When SnGeS3Se (P1) (+3% biaxial strain in the (001) plane, other dimensions held) is calculated with r2SCAN meta-GGA, the mean distance to the nearest neighbour is 2.286 Å, the shortest distance from Se to its first shell of neighbours is 2.364 Å and the longest distance from Se to its first shell of neighbours is 2.549 Å.
We ran SevenNet-l3i5 (machine-learned potential) on hexagonal Ni₄AlSi (P-6m2, No. 187) and found that its shear modulus (Hill average) is 40.75 GPa, its Young's modulus (Hill average) is 114.2 GPa, its elastic constant C11 is 283.4 GPa, its elastic constant C12 is 215.9 GPa, its elastic constant C13 is 116.2 GPa and its elastic constant C33 is 294.5 GPa.
When MgSiN2 (R-3m) is calculated with MACE-MPA-0+D3(BJ) (machine-learned potential), the volume is 8.4 Å³/atom.
When CsCl-type TaRu is calculated with WC, the density of states within about 0.2 eV of the Fermi level is 1.498 states/eV per atom and the mean Fermi velocity is 3.131 10⁵ m/s.
We ran revPBE on RuNbO4 (Cmmm) and found that its magnetic moment is 0.06 μB/atom.
When cubic LaAlO₃ (Pm-3m, No. 221) (biaxial ε∥ = -1%, (111) plane) is calculated with PET-OMat-S (machine-learned potential), the energy relative to the unstrained cell is 3.099 meV/atom and the mean in-plane stress, positive in tension is -4.572 GPa.
When rhombohedral InGaAsSb (R3m, No. 160) (biaxial ε∥ = +1%, (10-10) plane) is calculated with GGA-PBEsol, the volume is 28.9 Å³/atom.
When BaSr2Co3O6 (P6322) is calculated with PBE+U, the volume is 17.8 Å³/atom.
When NbWS2Te2 (P3m1) (-0.5% uniaxial strain along [1-100]) is calculated with DFT-LDA, the density of states within about 0.2 eV of the Fermi level is 0.655 states/eV per atom.
We ran RPBE on tetragonal perovskite BaTiO₃ and found that its energy relative to the Pm-3m structure is -20.63 meV/atom.
We ran GGA-PBE on hexagonal Pd₈In₃Bi (P-6m2, No. 187) and found that its calculated band gap is 0.00 eV.
When tetragonal GaSc₄Al₂N₇ (I4mm, No. 107) is calculated with GGA-PBE, the density is 4.513 g/cm³, the mean distance to the nearest neighbour is 2.075 Å, the lattice constant a is 3.129 Å, the lattice constant c is 30.18 Å and the mean distance from the Ga site to its 6 nearest neighbours is 2.166 Å.
We ran rev-vdW-DF2 on trigonal ordered MoS₀.₅Se₁.₅ (P3m1, No. 156) and found that its volume is 20.3 Å³/atom.
When tetragonal Cu₂GaTlS₄ (I-4, No. 82) is calculated with MACE-MPA-0+D3(BJ) (machine-learned potential), the volume is 20.1 Å³/atom.
We ran PBE+D3(BJ) on trigonal Nb₃VSe₈ (P3m1, No. 156) ([0001], [1-100] shear strain component = +3.38%) and found that its magnetic moment is 0.09 μB/atom.
When monoclinic ordered In₀.₅Ga₀.₅As (Cm, No. 8) (biaxial ε∥ = -3%, (001) plane) is calculated with PET-MAD-S 1.6 (machine-learned potential), the volume is 24.5 Å³/atom.
We ran GGA-PBEsol on SnTiC2 (R-3m) (at 3 GPa) and found that its volume is 11.4 Å³/atom.
When LiNbO3 (P21/c) is calculated with GGA-PBEsol, the volume is 12.0 Å³/atom. When LiNbO3 (R3c) is measured, the volume is 10.62 Å³/atom (300 K, diffraction).
We ran GGA-PBEsol on trigonal In₂Ga₂SSe₃ (P3m1, No. 156) (biaxial ε∥ = +1%, (0001) plane) and found that its hole mass (harmonic mean over directions) is 0.316 m_e.
When trigonal Cd₂Zn₂Se₂TeS (P3m1, No. 156) (at the lattice parameters of Hg₂Zn₂Se₂TeS) is calculated with GGA-PBEsol, the calculated band gap is 0.00 eV.
We ran PET-MAD-S 1.6 (machine-learned potential) on orthorhombic WRe (Cmmm, No. 65) (pressurized to 16 GPa) and found that its volume is 14.5 Å³/atom.
We ran RPBE on chalcopyrite MgSiP₂ and found that its electron effective mass is 0.36 m_e.
When orthorhombic ScBa₂TaO₆ (Pmm2, No. 25) is calculated with GGA-PBEsol, the volume is 13.8 Å³/atom.
We ran PET-MAD-S 1.6 (machine-learned potential) on a 2D slab of Hf₂TiS₆ (in-plane εxx = εyy = +1%) and found that its energy relative to the unstrained cell is 1.940 meV/atom and its mean in-plane stress, positive in tension is 0.822 N/m.